1. hexagonal Hg1 Rb1 Sb1 (P6_3/mmc): r2SCAN+rVV10 (remark: without spin-orbit coupling) calculated band gap 0.00 eV
2. rhombohedral lithium hexafluorophosphate (LiPF6) (R-3): DFT-HSE06 calculated band gap 10.93 eV
3. cubic Au3 Na1 O4 (Pm-3n): DFT-HSE06 calculated band gap 0.00 eV
4. orthorhombic Ga2 Ru1 (Fddd): DFT-HSE06 calculated band gap 0.59 eV [expt.: optical gap = 0.85 eV (300 K, direct)]
5. monoclinic Cr2 Te4 V1 (C2/m): r2SCAN+rVV10 calculated band gap 0.00 eV
6. orthorhombic As1 Br1 F8 O1 (Pna2_1): r2SCAN+rVV10 calculated band gap 4.46 eV
7. ZnInAsSe (R3m): GW (G0W0 from HSE06) calculated band gap 1.39 eV
8. Sb2Te3 (Pnma): DFT-HSE06 calculated band gap 0.85 eV [expt.: Sb2Te3 (phase not stated): band gap = 0.3 eV (approximate value, p-type)]
9. half-Heusler ScPtSb (F-43m): DFT-HSE06 calculated band gap 0.96 eV
10. tetragonal La2 O7 Sc2 Sr1 (P4_2/mnm): DFT-HSE06 calculated band gap 5.46 eV
11. monoclinic Ca1 N10 Si7 (Pc): DFT-HSE06 calculated band gap 5.10 eV
12. MgSnP2 (I-42d): DD-RSH-CAM with spin-orbit coupling calculated band gap 2.24 eV
13. monoclinic Ag1 As1 In2 Se2 (Cm): DFT-HSE06 calculated band gap 0.59 eV
14. tetragonal Cu1 In2 Li1 Se4 (I-4): DFT-HSE06 calculated band gap 1.53 eV [expt.: Cu1 In2 Li1 Se4 (alloy, I-42d): band gap = 1.5 eV]
15. uzonite (tetraarsenic pentasulfide): HSE06+D3 calculated band gap 2.37 eV
16. rhombohedral Ag1 Au1 (R-3m): DFT-r2SCAN calculated band gap 0.00 eV
17. monoclinic trisodium borate (Na3BO3) (P2_1/c): DFT-r2SCAN calculated band gap 3.73 eV
18. triclinic As1 Ni1 O3 (P1): DFT-HSE06 calculated band gap 4.18 eV
19. orthorhombic Cl3 La3 N2 (Cmmm): DFT-HSE06 calculated band gap 2.98 eV
20. monoclinic Be1 O3 Sr2 (C2/c): DFT-HSE06 calculated band gap 5.20 eV
21. orthorhombic Br5 In2 La1 (Pnma): GW (G0W0 from HSE06) calculated band gap 4.17 eV
22. monoclinic As3 Sb1 Sn2 Zn2 (C2): r2SCANh calculated band gap 0.59 eV
23. rhombohedral In3 O6 V1 (R-3): DFT-HSE06 calculated band gap 1.76 eV
24. monoclinic Au1 Bi2 Na2 (C2/m): DFT-HSE06 calculated band gap 0.00 eV